DFT results

With r²SCAN, we obtain for AlTa$_2$B$_6$ (#191) a net spin moment of 0.00 μ_B/atom.
With r²SCAN+rVV10, we obtain for ZnPbNa$_2$O$_4$ (#10) a volume per atom of 11.9 Å³/atom.
With r²SCAN, we obtain for RuTcScSb (#216) a ΔE$_f$ of -0.42 eV atom⁻¹.
With r²SCAN, we obtain for URh2Zn2 (I4/mmm) a volume per atom of 15.9 Å³/atom.
With GGA-PBEsol, we obtain for BeCu$_2$ (#139) a calculated bandgap energy of 0.00 eV.
With RPBE, we obtain for the (001) surface of ThScSb (I4/mmm) a DFT-RPBE adsorption energy E$_{ads}$ of N of -1.87 eV.
With RPBE, we obtain for a (100)-oriented surface of ZrSb (#198) a DFT-RPBE adsorption energy E$_{ads}$ of H of -0.37 eV.
Calculations on K2Au (I4/mcm) with GGA-PBE yield a volume per atom of 41.9 Å³/atom.
Calculations on AcSBr (#166) with r²SCAN+rVV10, harmonic yield a softest optical mode frequency at the Γ point (r2SCAN, negative for an unstable mode) of 56 cm-1, a highest Γ-point phonon frequency without LO-TO splitting (r2SCAN) of 243 cm-1, a r2SCAN frequency of the softest cell-doubling mode (imaginary shown as negative) of 34 cm-1, a r2SCAN imaginary soft-mode frequency (most negative value, 0 if none) of 0 cm-1, an ω$_{max}$ (r2SCAN) of 283 cm-1 and a phonon DOS centroid (r2SCAN) of 134 cm-1.
With VASP (PBE), we obtain for 1.15 µm of Al2Ga2As3P, doped to 1e15 cm⁻³ a V$_{BD}$ of 44.0 V, a log₁₀ tunnelling current density at breakdown of -15.4 A/cm² and an E$_{th}$ for electron-initiated impact ionization of 2.55 eV.
Calculations on CdCa$_2$F$_6$ (#71) with r²SCAN yield a calculated density of 4.25 g/cm³, an energy relative to competing phases of 2 meV/atom and a cohesive energy of 4.83 eV atom⁻¹.
With r²SCAN, we obtain for GaTi$_3$C$_2$ MAX phase a volume per atom of 12.5 Å³/atom.
Calculations on tetragonal Ti2CuCd (P4mm) with r²SCAN yield a ΔE$_f$ of -0.09 eV atom⁻¹.
With our DFT code (r²SCAN), we obtain for SnO, doped with 10^17.9 cm⁻³ Na, grown at 295 °C with anion share 1 and 10^−2.5 bar of hydrogen, annealed at 275 °C (remark: hydrogen from H2 or its compound with the anion, whichever gives it the lower chemical potential; an upper limit) a log₁₀ of the charge carried by compensating defects in e per cm³ of 12.
Calculations on Nb$_3$C$_2$O$_2$ (#166) with r²SCAN yield a calculated bandgap energy of 0.00 eV.
Calculations on CH$_3$SeH/Ge(100) (Sn–Ge dimer site, strain ε = −3%) with PySCF (PBE-D3) yield an E$_b$ (intact molecule) of 0.723 eV, a hydrogen migration barrier of 0.163 eV, a binding energy of the dissociated molecule of 1.87 eV and an energetic stabilisation on dissociation of the adsorbate of 1.15 eV.
With r²SCAN+rVV10, we obtain for TlTaO3 (Fd-3m) a volume per atom of 15.0 Å³/atom.
With r²SCAN, we obtain for a (100)-oriented surface of NiBaGe (#62) (non-spin-polarized) a γ$_{surf}$ of 0.76 J/m^2.
Calculations on Si: the Si(001) surface with 1 B, 4 P and 1 H added, structure 8eb0b8 with r²SCAN yield an energy relative to the starting structure of -3.97 eV.
With r²SCAN+rVV10, we obtain for AlHF$_2$ (#2) a volume per atom of 9.8 Å³/atom.
With G0W0 from r²SCAN, we obtain for HfSrS$_3$ (#221) a smallest direct quasiparticle gap from G0W0 on top of r2SCAN of 2.35 eV and a r2SCAN-based G0W0 direct–fundamental gap difference of 0.56 eV.
With r²SCAN, we obtain for Na2MoO4 (C2/m) a calculated density of 3.41 g/cm³ and a cohesive energy of 4.92 eV atom⁻¹. When Na2MoO4 (cubic, H1_1 type, Fd-3m) is measured, the density is 3.6 g/cm³.
Calculations on GdCu (Pnma) with r²SCAN yield a calculated density of 8.30 g/cm³, an energy relative to competing phases of -27 meV/atom, a cohesive energy of 4.14 eV atom⁻¹ and a N(E$_F$) of 0.78 per eV per atom.
Calculations on Rb3PSe4 (Pnma) with r²SCAN+rVV10 yield a net spin moment of 0.00 μ_B/atom.
With r²SCAN, we obtain for V$_2$MgSrNa$_2$O$_8$ (#164) a calculated density of 3.56 g/cm³, an energy relative to competing phases of -8 meV/atom and a cohesive energy of 5.46 eV atom⁻¹.
With GGA-PBE, we obtain for Zn$_4$Zr$_3$Mg$_2$ (#139) a net spin moment of 0.00 μ_B/atom.
With VASP (PBEsol with hybrid band edges), we obtain for 600 °C-grown CdTe + 50% ZnTe alloy (anion share 0.2, As dopant at 10^18 atoms/cm³) a log10 p (cm^-3) of 17.74, a log₁₀ of the charge carried by compensating defects in e per cm³ of 17.02, a log₁₀ solid solubility (cm⁻³) of 18.24 and a chemical-potential supersaturation of -0.0738 eV.
With GGA-PBE, we obtain for In (I4/mmm) a ΔE$_f$ of 0.00 eV atom⁻¹.
With r²SCAN, we obtain for hexagonal OsB$_2$ a volume per atom of 9.0 Å³/atom. In the lab, OsB2 (Pmmn) shows a volume of 9.18 Å³/atom (diffraction).
With r²SCAN, we obtain for SrBaO$_2$ (#123) a mean specific surface energy of the Wulff polyhedron of 0.39 J/m^2, a surface area fraction of the dominant form on the equilibrium crystal shape of 61 %, a flatness of the equilibrium crystal habit of 1.29, a Wulff shape elongation of 1, a Wulff shape sphericity Ψ of 0.80 and a formation energy ΔE$_f$ for a 5 nm crystallite of -2.767 eV atom⁻¹.
Calculations on ilmenite-type TiZnO$_3$ with HSE yield a net spin moment of 0.00 μ_B/atom.
Calculations on a (130)-oriented surface of Ga$_2$BaSiTe$_6$ (#15) with r²SCAN+rVV10 yield a γ$_{surf}$ of 0.31 J/m^2.